First-principles data

When AuCo$_9$Sn$_2$ (P$\bar{3}$m1) is calculated with DFT-PBEsol, the a-axis length is 4.116 Å, the c-axis length is 10.20 Å, the mass density is 10.70 g cm⁻³ and the mean nearest-neighbor separation is 2.495 Å. When Ga$_2$Se$_2$Te (P1) (+1.2% biaxial strain in the (001) plane) is calculated with DFT-PBEsol, the cell volume per atom is 27 Å³/atom. In experiments on unstrained Ga2Se2Te (I41md), the volume is 28.26 Å³/atom (diffraction).